* Ca2CoMnO5 (space group Ima2): r²SCAN+U mean atomic volume 12.1 Å3/atom
* KZnP (space group P63/mmc), gap: HSE06, wavelength: 589, thickness: 500: an independent-particle absorption spectrum (r²SCAN, shifted to HSE06's gap) calculated offset of the absorption edge above Eg 0.04 eV, RI at 589 nm 3.03, birefringence (λ = 589 nm) 1.041
* LiPN2 (space group I-42d): HSEsol heat of formation -1.00 eV/atom
* Ba2UTiO6 (space group Immm): r²SCAN+U calculated VBM–CBM gap 0.60 eV
* Na2Ni2TiO5 (space group Pm): r²SCAN+U (remark: the magnetic order is undecided) net spin moment 0.00 μB per atom
* NiMnRh2O6 (space group R3): r²SCAN+U incompressibility 226 GPa
* GdPdTl (space group P-62m): r2SCAN heat of formation -0.69 eV/atom
* Li2YTl (space group Fm-3m): r2SCAN mean atomic volume 19.8 Å3/atom
* ErAgP2Se6 (space group P-31c): G0W0@r²SCAN (remark: 4f levels left out) smallest vertical quasi-particle gap at the G₀W₀ level with an r²SCAN reference 2.90 eV, G₀W₀/r²SCAN gap difference Eg(direct) − Eg(fundamental) 0.12 eV
* SrGa2Te4 (space group Cccm): r²SCAN+rVV10 mean atomic volume 32.8 Å3/atom; vs experiment: volume = 32.54 Å³/atom (diffraction)
* SrLuO(BO3) (space group Pnma): r2SCAN heat of formation -3.33 eV/atom
* barium tungsten oxide (BaWO4) (space group Cmcm): r2SCAN mean atomic volume 19.2 Å3/atom
* ordered Cs0.5K0.5PbF3 (space group Fm-3m): r2SCAN calculated smallest direct gap 3.29 eV
* Li2Mn2O3 (space group I4/mmm): r2SCAN heat of formation -1.85 eV/atom
* CoPt2Zn (space group I4/mmm): PBE heat of formation -0.27 eV/atom
* LaBiSe3 (space group R3m): PBE calculated smallest direct gap 1.29 eV
* CsMo3Se3 (space group P63/m): r2SCAN mass per unit volume 5.92 g cm⁻³, cohesive energy 4.47 eV/atom; vs experiment: density = 6.15 g/cm³ (X-ray density)
* Pd2OCl2 (space group I41/amd): HSE06 net spin moment 0.00 μB per atom
* TaCoP (space group Pnma): PBEsol heat of formation -0.94 eV/atom
* TaMnCo2 (space group P3m1): r2SCAN mass per unit volume 11.44 g cm⁻³, E_compound − E_competing phases 169 meV atom⁻¹, cohesive energy 5.28 eV/atom, total density of states (TDOS) at EF 0.73 per eV per atom
* Na2PdH4 (space group I4/mmm): PBE0 heat of formation -0.34 eV/atom
* Mn2FeSi (space group F-43m): r2SCAN net spin moment 0.50 μB per atom
* NiPS (space group P41212): r2SCAN net spin moment 0.00 μB per atom
* BaMg2P2 (space group Pnma): HSE06 calculated VBM–CBM gap 1.86 eV
* VReO6 (space group P1): r²SCAN+rVV10 modulus of rigidity 48.1 GPa
* AuBP2 (space group P42/ncm): r2SCAN calculated VBM–CBM gap 0.83 eV
* Mg4FeO5 (space group P-1): r²SCAN+U maximum on-site magnetic moment 3.44 Bohr magnetons, μ0M 0.00 T, energy of the lowest non-ferromagnetic order relative to the ferromagnetic state -7 meV per magnetic atom
* CuCl2·2H2O (space group Pmna): r²SCAN+rVV10 net spin moment 0.00 μB per atom
* lutetium(III) fluoride (LuF3) (space group Pm-3m): r2SCAN heat of formation -4.31 eV/atom; vs experiment: LuF3 (Pnma): formation enthalpy = -1680 kJ/mol, or -4.353 eV/atom
* NaLiSi2O5 (space group Pc): r2SCAN heat of formation -2.77 eV/atom
* vanadium trifluoride (VF3) (space group Imma): r²SCAN+U+rVV10 mass per unit volume 3.46 g cm⁻³, E_compound − E_competing phases 17 meV atom⁻¹; vs experiment: VF3 (hexagonal, R-3c): density = 3.363 g/cm³
* NbOTe (space group P4/nmm): PET-OMat, harmonic (on a structure that the potential relaxed and DFT didn't) wavenumber of the lowest-lying q = 0 optical phonon computed with an ML potential (negative for an unstable mode) 66 cm-1, ML-potential frequency of the top Gamma-point phonon excluding the LO shift 564 cm-1, lowest vibrational wavenumber among modes that double the unit cell (machine-learned force field, negative when imaginary) 15 cm-1, imaginary soft-mode frequency from an ML potential (most negative value, 0 if none) 0 cm-1, maximum phonon frequency (machine-learning potential) 596 cm-1, average phonon frequency from a machine-learning interatomic potential 245 cm-1